Computed values

PBEsol+SOC gives triclinic C10H8Cl2CuI2N2 [P-1] (uniaxial strain ε = +1% along [100]) a largest atomic spin magnetic moment of 0.499 μB and a largest single-atom μ_orb (magnitude) of 0.030 μB. PBEsol gives Au2Ni2TeO6 [C2/m] (remark: not the ground state) an average DOS within approximately ±0.4 eV of the Fermi level of 0.111 states/eV per atom, a spin polarisation in the vicinity of the Fermi level of -4.77 % and a largest atomic spin magnetic moment of 1.516 μB. PBEsol gives cubic Cu4HF3 [Pm-3m] (remark: doubtful: the cell is unstable against strain in DFT) an elastic stiffness c11 of 115.4 GPa, an elastic stiffness c12 of 100.8 GPa and an elastic stiffness c44 of -9.98 GPa. HSE06 predicts that rhombohedral MnCuS2 [R-3m] (in the MnPdS2 lattice) has a largest atomic spin magnetic moment of 2.105 μB. PBEsol gives La3LuRu4Sn2 [Amm2] a ρ_calc of 9.399 g cm⁻³, a ⟨d_NN⟩ of 2.705 Å, a length of lattice vector a of 4.377 Å, a unit cell dimension b of 10.01 Å, a lattice parameter c of 9.945 Å and a mean radius of the first coordination shell around the ruthenium site of 2.887 Å. r2SCAN gives cubic VMnFeGa [F-43m] (remark: doubtful) a cell volume per atom of 13.3 Å³/atom. r2SCAN predicts that Si4Ge3Sn [Cmm2] (remark: doubtful) has a k at 589 nm of 0.744. r2SCAN+rVV10 predicts that trigonal As2WTe3 [P-3m1] has a cell volume per atom of 24.7 Å³/atom. LDA+U gives Sr2FeAsO6 [I4/m] (spins ferromagnetic) a largest atomic spin magnetic moment of 4.044 μB. PET-MAD-S 1.6 (machine-learned potential) predicts that tetragonal Na2MgGeS4 [I-42m] has a heat of formation of -1.16 eV atom⁻¹. MACE-MPA-0+D3(BJ) (machine-learned potential) predicts that triclinic C8H9NOS [P-1] (under an applied pressure of 4.5 GPa) has a cell volume per atom of 8.8 Å³/atom. As measured, C8H9NOS (P-1) at ambient pressure has a volume of 10.35 Å³/atom (223 K, diffraction). HLE17 predicts that tetragonal FeCoAl2 [P4/mmm] (remark: doubtful) has an average DOS within approximately ±0.2 eV of the Fermi level of 0.584 states/eV per atom, an average band velocity magnitude at E_F of 3.416 10⁵ m/s, a spin polarisation in the vicinity of the Fermi level of -54.38 % and a largest atomic spin magnetic moment of 1.835 μB. rVV10 predicts that monoclinic C6H6IP [P21/m] has a heat of formation of -0.04 eV atom⁻¹. HSE06 gives tetragonal Ga2AsBi [I-42d] a heat of formation of -0.22 eV atom⁻¹. HSE06 gives HfAuSi2 [P4/nmm] a frequency of the lowest Γ-point optical mode (negative values denote imaginary frequencies) of -42.48 cm-1. LDA predicts that trigonal NaLiZrF6 [P312] has a cell volume per atom of 11.6 Å³/atom.